Calculations on double perovskite Ba2ScTaO6 in Fm-3m with GGA-PBEsol yield an average volume per atom of 13.7 Å^3/atom.
Calculations on GeKSe₄Sm in No. 4 with GGA-PBE yield an average volume per atom of 30.5 Å^3/atom. Experiment gives it a volume of 28.80 Å³/atom (298 K, diffraction).